Crystal & Space group & System & Theory & Remark & Result & lab value \\
\hline
Au2Pd3 & Immm & - & DFT-PBE & - & V/N 16 Å^3/atom & - \\
Cd2Zn2S3Te & Pmm2 & - & PET-MAD-S 1.6+D3(BJ) (machine-learned potential) & - & formation energy -0.8 eV per atom & - \\
Au2Pd2In3Sn & Pmm2 & - & PET-OMAD-S (machine-learned potential) & - & formation energy -0.3 eV per atom & - \\
SnPbP2 & P2/c & 2/2 superlattice & MACE-MPA-0 (machine-learned potential) & - & K0 38 GPa & - \\
ordered GaAs0.5P0.5 & P-4m2 & 2/2 superlattice & DFT-r2SCAN & - & V/N 21 Å^3/atom & - \\
MnS2 & - & sheet, two layers, turned 180°, S over S & HSEsol & - & magnetic moment 1.0 μ_B/atom & - \\
Sr2Ca2As2O & I4/mmm & 1 + 1 superlattice & DFT-r2SCAN & - & V/N 26 Å^3/atom & - \\
ordered Al0.5Ga0.5N & P3m1 & 3/3 superlattice & DFT-PBEsol & - & computed bandgap energy 2.5 eV & - \\
ordered Hf0.5Zr0.5NbN2 & Pmm2 & 1/1 superlattice & DFT-PBE & - & ρ 9.413 g/cm^3; average nearest-neighbor distance 2.229 Å; lattice parameter a 3.061 Å; unit-cell parameter b 5.562 Å; cell length c 5.300 Å; mean separation ⟨d⟩ between zirconium and its 6 closest neighbors 2.288 Å & - \\
ScNbO4 & Cmmm & - & DFT-PBE & - & me* 0.87 m_e & - \\
ordered Al0.5Ga0.5P & P-4m2 & 1/1 superlattice & DFT-PBE & - & V/N 21 Å^3/atom & - \\
PbBr2 & - & freestanding sheet & r2SCAN+rVV10 & - & computed bandgap energy 3.2 eV & - \\
AgAuY2O4 & P-6m2 & - & SevenNet-0 (machine-learned potential) & - & formation energy -2.3 eV per atom & - \\
GaSe & - & freestanding sheet, double layer, interlayer rotation 180°, Se at the Ga top site & vdW-DF-cx & - & computed smallest valence-to-conduction band gap at the same k-point 1.558 eV & - \\
GdScO3 & P3m1 & 3/3 superlattice & DFT-PBE & - & V/N 13 Å^3/atom & GdScO3 (Pnma): volume = 12.47 Å³/atom (diffraction) \\
ordered In0.5Ga0.5S & - & freestanding sheet, double layer, interlayer rotation 180°, S at the In top site & DFT-r2SCAN & doubtful & ionisation energy 6.6 eV & - \\